DFT results

PET-MAD-S 1.6 (machine-learned potential) run on rhombohedral tin triphosphide [No. 166] finished: atomic volume = 20.9 Å3/atom [expt.: volume 20.65 Å³/atom (diffraction)]
DFT (PBE) run on rhombohedral ZrV4N5 [No. 166] finished: atomic volume = 9.4 Å3/atom
MACE-MPA-0 (machine-learned potential) run on tetragonal ZnCdO2 [No. 123], under biaxial strain of +1.2% in the (100) plane finished: atomic volume = 12.2 Å3/atom
SevenNet-0 (machine-learned potential) run on tetragonal LuPb2AsS6 [No. 123] finished: atomic volume = 24.5 Å3/atom
MACE-MPA-0 (machine-learned potential) run on LiCa2In [Fm-3m] finished: atomic volume = 29.2 Å3/atom
MACE-MPA-0 (machine-learned potential) run on cubic Y2O3 [Ia-3] finished: atomic volume = 15.3 Å3/atom [expt.: volume 14.87 Å³/atom (diffraction)]
PBE+D3(BJ) run on chalcopyrite AISe finished: atomic volume = 27.9 Å3/atom [expt.: volume 27.00 Å³/atom (diffraction)]
PET-OMAD-S (machine-learned potential) run on HfTa2Si6 [C222] finished: atomic volume = 14.8 Å3/atom